Simulation summary

formula & symmetry & case & theory & remark & result & experiment \\
\hline
PbTiO$_3$ & P4mm & biaxially strained by +0.75% in the (001) plane & DFT (PBEsol) & doubtful & G$_{VRH}$ 51.98 GPa; Hill-averaged Young's modulus 131.5 GPa; Hill-averaged Poisson ratio 0.265 & unstrained PbTiO3 (P4mm): Young's modulus 81 GPa (298 K); unstrained PbTiO3 (perovskite, P4mm): Poisson's ratio 0.2 (ceramic, approximate) \\
Ti$_2$RuCu & P4mm & - & PET-OMAD-S (machine-learned potential) & - & G$_{VRH}$ 70.36 GPa; Hill-averaged Young's modulus 183.8 GPa; elastic tensor component C$_{11}$ 224.4 GPa; elastic tensor component C$_{12}$ 128.3 GPa; elastic tensor component C$_{13}$ 122.4 GPa; elastic tensor component C$_{33}$ 226.8 GPa & - \\
Co2HfSi2 & I4/mmm & - & PET-OMAD-S (machine-learned potential) & - & G$_{VRH}$ 103.6 GPa; Hill-averaged Young's modulus 262.7 GPa; elastic tensor component C$_{11}$ 291.5 GPa; elastic tensor component C$_{12}$ 138.7 GPa; elastic tensor component C$_{13}$ 129.3 GPa; elastic tensor component C$_{33}$ 323.5 GPa & - \\
B3 AlP & - & [110]–[001] shear strain: +2.4% & DFT (PBEsol) & - & G$_{VRH}$ 46.03 GPa; Hill-averaged Young's modulus 117.3 GPa; total energy per atom referenced to zero strain 2.211 meV per atom; shearing stress (τ) 1.444 GPa; Hill-averaged Poisson ratio 0.274 & - \\
In4SbAs3 & P-43m & - & PET-OMAD-S (machine-learned potential) & - & G$_{VRH}$ 24.69 GPa; Hill-averaged Young's modulus 63.87 GPa; max. Γ phonon freq. (computed cell) 203.7 cm⁻¹; enthalpy of mixing ΔH$_{mix}$ from the F$\bar{4}$3m end members InAs and InSb 14.29 meV per atom; Hill-averaged Poisson ratio 0.293; empirically predicted hardness H$_V$ 3.728 GPa & - \\
rock-salt CsBr & Fm-3m & - & DFT (PBEsol) & - & G$_{VRH}$ 5.67 GPa; Hill-averaged Young's modulus 14.78 GPa; elastic tensor component C$_{11}$ 29.92 GPa; elastic tensor component C$_{12}$ 3.95 GPa; elastic tensor component C$_{44}$ 3.00 GPa; max. Γ phonon freq. (computed cell) 75.43 cm⁻¹ & CsBr (CsCl type, Pm-3m): shear modulus 8.9 GPa (single crystal, 286 K, Hill average of single-crystal constants, ultrasonic pulse); CsBr (Pm-3m): Young's modulus 22.4 GPa (polycrystal, 293 K, Hill average computed from single-crystal elastic constants) \\
AlPSe$_4$ & I$\bar{4}$ & - & DFT (PBEsol) & - & G$_{VRH}$ 13.87 GPa; Hill-averaged Young's modulus 34.23 GPa; elastic tensor component C$_{11}$ 38.46 GPa; elastic tensor component C$_{12}$ 2.61 GPa; elastic tensor component C$_{13}$ 20.87 GPa & - \\
TiHfC$_2$ & P4/mmm & - & PET-OMAD-S (machine-learned potential) & - & G$_{VRH}$ 159.7 GPa; Hill-averaged Young's modulus 394.5 GPa; elastic tensor component C$_{11}$ 456.1 GPa; elastic tensor component C$_{12}$ 183.9 GPa; elastic tensor component C$_{13}$ 105.0 GPa; elastic tensor component C$_{33}$ 532.4 GPa & - \\
HfSnTe₄ & #82 & - & DFT (PBEsol) & - & G$_{VRH}$ 6.51 GPa; Hill-averaged Young's modulus 17.03 GPa; elastic tensor component C$_{11}$ 19.05 GPa; elastic tensor component C$_{12}$ 10.37 GPa; elastic tensor component C$_{13}$ 13.42 GPa; elastic tensor component C$_{33}$ 23.91 GPa & - \\
InSb-I & - & - & DFT (PBEsol) & - & G$_{VRH}$ 20.67 GPa; Hill-averaged Young's modulus 53.38 GPa; elastic tensor component C$_{11}$ 60.98 GPa; elastic tensor component C$_{12}$ 33.35 GPa; elastic tensor component C$_{44}$ 27.09 GPa; Hill-averaged Poisson ratio 0.291 & shear modulus 22.1 GPa (isotropic average of measured elastic constants), Young's modulus 61.9 GPa (zincblende, isotropic polycrystal average), C11 67 GPa (single crystal, 298 K), C12 36.7 GPa (zincblende, 298 K), C44 30.2 GPa (ZnS type, single crystal, adiabatic), Poisson's ratio 0.298 (isotropic average of measured elastic constants) \\
Ti$_2$NbRu$_3$ & P4/mmm & - & PET-OMAD-S (machine-learned potential) & - & G$_{VRH}$ 86.64 GPa; Hill-averaged Young's modulus 229.4 GPa; elastic tensor component C$_{11}$ 343.0 GPa; elastic tensor component C$_{12}$ 124.1 GPa; elastic tensor component C$_{13}$ 171.4 GPa; elastic tensor component C$_{33}$ 339.1 GPa & - \\
zinc-blende ZnSe & F-43m & -2.4% uniaxial strain along [001] & DFT (PBEsol) & - & G$_{VRH}$ 28.58 GPa; Hill-averaged Young's modulus 75.15 GPa; total energy per atom referenced to zero strain 2.113 meV per atom; axial stress under uniaxial loading (tensile positive) -1.157 GPa; Hill-averaged Poisson ratio 0.315 & unstrained ZnSe (F-43m): shear modulus 28.9 GPa (polycrystal, ultrasonic pulse-echo overlap), Young's modulus 70 GPa (CVD material), Poisson's ratio 0.29 \\